Simulation summary

tetragonal InZnZrHf (I4/mmm, tetragonal) (under 15 GPa pressure) was studied in DFT-PBEsol, where its volume equals 17.3 Å³ per atom.

MgCd5S2Te4 (P3m1) (at 6 GPa) was studied in HISS, where its volume equals 28.0 Å³ per atom.

Within GFN1-xTB (tight binding), SnCSi6 (P-42m) is found to have a volume of 19.7 Å³ per atom.

tetragonal Mo₂W (P4/nmm, tetragonal) was studied in EAM (force field), where its volume equals 15.8 Å³ per atom.

Within PET-OMAD-S (machine-learned potential), monoclinic Cd₃AsBr₂Cl (Pm, monoclinic) is found to have a volume of 33.7 Å³ per atom.

Within rVV10, trigonal BiTeF (P3m1, trigonal) ([112̄0] axis strained uniaxially by -0.8%) (remark: doubtful: it relaxed to a cell whose proportions differ from the given one's by over 8%) is found to have a volume of 25.8 Å³ per atom.

Within PET-OMAD-S (machine-learned potential), tetragonal NbHf₂Ge (P4/mmm, tetragonal) is found to have a volume of 18.6 Å³ per atom.

Within TM, trigonal ZrMgTeO₆ (P312, trigonal) ((112̄0) plane strained biaxially by +3%) is found to have a volume of 12.4 Å³ per atom.

SrCaS2 (R-3m) (+2% biaxial strain in the (10-10) plane) was studied in AM05, where its volume equals 25.5 Å³ per atom.

tetragonal YBaF₅ (P4/mmm, tetragonal) was studied in r2SCAN+D3(BJ), where its volume equals 14.0 Å³ per atom.

Measurements on Cs2TeCl6 (Fm-3m) find a volume of 31.69 Å³/atom (diffraction). Within DFT (LDA), vacancy-ordered double perovskite cesium hexachlorotellurate is found to have a volume of 28.2 Å³ per atom.

Within DFT-PBEsol, BaSrTlTaO6 (F-43m) is found to have a volume of 14.5 Å³ per atom.

trigonal K₂CsCl₃ (P3̄m1, trigonal) was studied in PET-MAD-S 1.6+D3(BJ) (machine-learned potential), where its volume equals 33.7 Å³ per atom.

NbMoRhAl5 (Pmm2) was studied in DFT-PBEsol, where its volume equals 15.0 Å³ per atom.

Within DFT-PBEsol, tetragonal Co₄CuFeSc₂C₂ (I4/mmm, tetragonal) (under 8 GPa pressure) is found to have a volume of 10.5 Å³ per atom.

orthorhombic ZnCdTe₂ (Pmm2, orthorhombic) was studied in Stillinger-Weber (force field), where its volume equals 31.1 Å³ per atom.